compound; symmetry; system; method; remark; result; experiment
rutile-type nickelous fluoride; -; -; GGA-PBEsol; not the ground state; volume 11 Å³/atom; volume = 11.11 Å³/atom (diffraction)
C3Si; #160; -; TPSS; -; formation energy 0.4 eV/atom; -
PtNiAl3; P3m1; -; WC; -; density of states within about 0.2 eV of the Fermi level 0.210 states/eV per atom; -
scandium indium nitride Sc3In2N5; #12; +0.5% strain applied along the [001] axis; GGA-PBEsol; doubtful: the differences between the cells may be largely numerical noise or rounding; hole mass (harmonic mean over directions) 0.505 m_e; -